First-principles data

- Ca1 Ni1 Si2 (P6₃/mmc), uniaxial strain ∥ [0001]: -1%: r2SCAN density of states N(E) averaged over approximately EF ± 0.2 eV 0.294 states/eV per atom, elastic strain energy 0.615 meV/atom, uniaxial stress (tension positive) -1.081 GPa
- As4 Nb3 Te4 V1 (C2), at p = 4 GPa: PBEsol cell volume per atom 19.3 Å³/atom
- Mg1 N1 O1 Sc1 (Pbcm), at p = 6 GPa: r2SCAN cell volume per atom 11.9 Å³/atom
- Sc2BiSbSe6 (Cm), +1.5% shear strain between [001] and [010]: r²SCAN+D3(BJ) computed minimum vertical band gap 1.158 eV
- Mo1 Se6 Te2 W3 (Pmm2): r²SCAN+D3(BJ) (remark: doubtful) directionally averaged hole effective mass (harmonic mean) 0.601 m0
- InBi2 (P6/mmm): SevenNet-0 (machine-learned potential) cell volume per atom 31.3 Å³/atom
- Mo2 Nb1 Ta3 (I4/mmm), ordered, space group I4/mmm, 56% unlike pairs: WC density of states N(E) averaged over approximately EF ± 0.4 eV 1.000 states/eV per atom
- B1 N1 (Fmm2), sheared by +3% between the [100] and [010] axes: HSE06 (remark: doubtful: the k-points may have missed a band edge, or a crossing of bands) computed minimum vertical band gap 5.885 eV [experimental value: B1 N1 (hexagonal (h-B1 N1), P63/mmc): smallest direct gap 6.4 eV (film, 300 K, photocurrent spectroscopy)]
- L10 FePd: EAM (force field) lowest q = 0 optical phonon frequency ν_opt (minus sign if imaginary) 170.3 cm⁻¹
- Pd1 Ta4 (I4/m), at p = 5 GPa: BEEF-vdW density of states N(E) averaged over approximately EF ± 0.2 eV 0.905 states/eV per atom
- Ti2Ag3 (I4/mmm), at 15 GPa: HSE06 magnetic moment per atom 0.44 Bohr magnetons per atom
- C7 Cr3 Mo3 N5 W6 (P1), biaxially strained by +0.5% in the (001) plane: r²SCAN+SOC density of states N(E) averaged over approximately EF ± 0.4 eV 0.334 states/eV per atom